Simulation summary

ZrCd2 (I4/mmm), (001) in-plane biaxial strain of +3%, no out-of-plane cell relaxation by LDA → density of states within about 0.2 eV of the Fermi level 0.691 states/eV per atom, mean Fermi velocity 4.992 10⁵ m/s
Bi3SbS3Te3, 2D form by PBE (remark: doubtful) → ionization potential 5.67 eV
wurtzite AlSb (P63mc), -2.25% biaxial strain in the (10-10) plane by PBEsol → volume 28.5 Å³/atom [experimental value: unstrained AlSb (F-43m): volume 28.86 Å³/atom (diffraction)]
CaPbZr2O6 (I-42m), lattice fixed to that of SrPbZr2O6 by PBE → hole mass (harmonic mean over directions) 1.335 m_e
Sb2Te3 (R-3m), +0.75% uniaxial strain along [11-20] by PBE+D3(BJ) → energy relative to the unstrained cell 0.273 meV/atom, uniaxial stress, positive in tension 0.375 GPa
Hg6S2Se3Te (P3m1) by MACE-MPA-0 (machine-learned potential) → volume 30.8 Å³/atom
KLaTi2O6 (Pmm2) by r²SCAN → volume 12.0 Å³/atom
Co2NiSi6 (P-3m1), +1.8% shear strain between [1-100] and [11-20] by PBE → mean distance to the nearest neighbour 2.302 Å, shortest distance from Si to its first shell of neighbours 2.285 Å, longest distance from Si to its first shell of neighbours 2.701 Å
ZrGeO4 (P2_12_12) by SevenNet-0 (machine-learned potential) → volume 11.2 Å³/atom [experimental value: ZrGeO4 (I41/a): volume 10.41 Å³/atom (diffraction)]
Pb3Ge2Sn (P3m1) by revPBE+SOC → formation energy 0.20 eV/atom
SrSbP (P4/nmm), under biaxial strain of +2.4% in the (001) plane by PBEsol (remark: doubtful: the k-mesh, or the interpolation on it, may be too coarse) → density of states within about 0.2 eV of the Fermi level 0.113 states/eV per atom
hexagonal Mg2Ni, under biaxial strain of -0.5% in the (11-20) plane by PBEsol → density of states within about 0.4 eV of the Fermi level 0.487 states/eV per atom, energy relative to the unstrained cell 0.389 meV/atom, mean in-plane stress, positive in tension -0.740 GPa